First-principles data

tetragonal CaOsO₂Te (space group P4/mmm) by GGA-PBE => energy of formation -0.78 eV/atom
BaVS3 (space group P63/mmc) by DFT-LDA => energy of formation -1.57 eV/atom
cubic BaZrO₃, (110)-plane biaxial strain: +1.6% by GW (G0W0@LDA) => calculated band gap 4.54 eV; vs lab value: unstrained BaZrO3 (cubic perovskite, Pm-3m): band gap 5.3 eV
monoclinic LiAgGeS₃ (space group P2₁), ε_biax = +2% in the (001) plane, all other strains zero by GGA-PBE => mean distance to the nearest neighbour 2.325 Å, shortest distance from Li to its first shell of neighbours 2.467 Å, longest distance from Li to its first shell of neighbours 2.594 Å
trigonal PbMg₂SSe₂ (space group P3̄m1), in the PbCd₂SSe₂ lattice by GGA-PBE => lowest optical phonon at the zone centre (negative if imaginary) 46.30 cm⁻¹
trigonal In₃NAs₂ (space group P3m1) by rSCAN => calculated band gap 0.00 eV
hexagonal Pd₆GeSi₂ (space group P6̄), (0001)-plane biaxial strain: +3% by MACE-MPA-0 (machine-learned potential) => volume 14.9 Å³/atom
NbW3 (space group Cmmm) by WC => density of states within about 0.2 eV of the Fermi level 0.407 states/eV per atom, mean Fermi velocity 7.541 10⁵ m/s
LaSc2S4Br (space group P4/mmm) by GGA-PBEsol => shear modulus (Hill average) 15.35 GPa, Young's modulus (Hill average) 42.27 GPa, elastic constant C11 92.41 GPa, elastic constant C12 59.85 GPa, elastic constant C13 36.50 GPa
monoclinic ordered Hf₀.₅Zr₀.₅S₂ (space group Pc) by PET-OMat-S (machine-learned potential) => energy of formation -1.45 eV/atom
rhombohedral Ba₄TlCdSn₂ (space group R3̄m), in the Ba₄HgCdSn₂ lattice by GGA-PBE => lowest optical phonon at the zone centre (negative if imaginary) 33.15 cm⁻¹
orthorhombic WRu (space group Imma) by MACE-MPA-0 (machine-learned potential) => energy of formation 0.11 eV/atom
monoclinic GeSi₂O₆ (space group C2), ε_[100] = +0.8%, uniaxial by MACE-MPA-0 (machine-learned potential) => volume 13.7 Å³/atom
FeCoPtNi (space group Pmmm), -1.5% uniaxial strain along [010] by RPBE (remark: doubtful) => mean Fermi velocity 3.822 10⁵ m/s
MoMn5Ir2 (space group Amm2), +0.8% biaxial strain in the (010) plane by GGA-PBE => density of states within about 0.2 eV of the Fermi level 1.159 states/eV per atom
KCu3O2 (space group R-3m) by GGA-PBEsol => hole mass (harmonic mean over directions) 3.236 m_e
ferroelectric LiTaO₃ by GGA-PBEsol (remark: doubtful) => calculated band gap 3.70 eV; vs lab value: optical gap 4.64 eV (single crystal, optical absorption)
chalcopyrite AgGaS₂ (space group I4̄2d) by GGA-PBE (remark: doubtful) => calculated band gap 0.93 eV; vs lab value: band gap 2.73 eV
hexagonal SnO₂ (space group P6₃22) by GGA-PBE (remark: doubtful: it includes the strain energy of another functional's geometry) => energy of formation -1.25 eV/atom; vs lab value: SnO2 (P42/mnm): formation enthalpy -570 kJ/mol
RbCsGeF6 (space group P3m1) by r2SCAN meta-GGA (remark: doubtful: it includes the strain energy of another functional's geometry) => energy of formation -2.98 eV/atom
hexagonal K₅AuAs₂ (space group P6₃/mmc), (101̄0)-plane biaxial strain: +0.8% by HSE06@PBE => calculated smallest direct gap 1.009 eV
orthorhombic PbPdS₂ (space group Imma) by SevenNet-0 (machine-learned potential) (remark: doubtful: it relaxed to a cell whose proportions differ from the given one's by over 8%) => energy of formation -0.40 eV/atom
triclinic SnGeTeSe (space group P1) by GGA-PBE => volume 29.5 Å³/atom
tetragonal Sr₂RuTaO₆ (space group P4/mmm), (001)-plane biaxial strain: +1.6% by r2SCAN meta-GGA => lattice constant a 4.068 Å, lattice constant c 7.928 Å, density 7.002 g/cm³, mean distance to the nearest neighbour 2.134 Å, shortest distance from Sr to its first shell of neighbours 2.689 Å, longest distance from Sr to its first shell of neighbours 3.000 Å
rhombohedral ordered In₀.₅Ga₁.₅O₃ (space group R3), ε_biax = +2.4% in the (0001) plane, all other strains zero by GGA-PBEsol => hole mass (harmonic mean over directions) 1.633 m_e, energy relative to the unstrained cell 17.55 meV/atom, mean in-plane stress, positive in tension 11.05 GPa
ordered PbS₀.₅Se₀.₅, two-dimensional structure by PW91 (remark: doubtful) => hole mass (harmonic mean over directions) 0.220 m_e
ZnTiBi2 (space group P3m1), -1.2% biaxial strain in the (0001) plane by GGA-PBE => calculated band gap 0.21 eV
rhombohedral Y₃ScO₆ (space group R3), (101̄0)-plane biaxial strain: -0.5% by GGA-PBEsol => energy relative to the unstrained cell 0.595 meV/atom, mean in-plane stress, positive in tension -1.175 GPa
tetragonal IrNiGe₄ (space group I4/mcm) by GGA-PBE => lattice constant a 5.958 Å, lattice constant c 10.64 Å
cubic PdFe (space group Pm3̄m) by GGA-PBEsol (remark: not the ground state) => volume 13.5 Å³/atom
cubic CoRu₂ (space group Fm3̄m) by optB88-vdW => density of states within about 0.2 eV of the Fermi level 1.541 states/eV per atom, mean Fermi velocity 3.076 10⁵ m/s, spin polarisation near the Fermi level -15.20 %, largest spin moment on one atom 0.897 μB
CuAu-ordered Ga2SbAs (space group P-4m2) by r2SCAN+SOC => volume 25.7 Å³/atom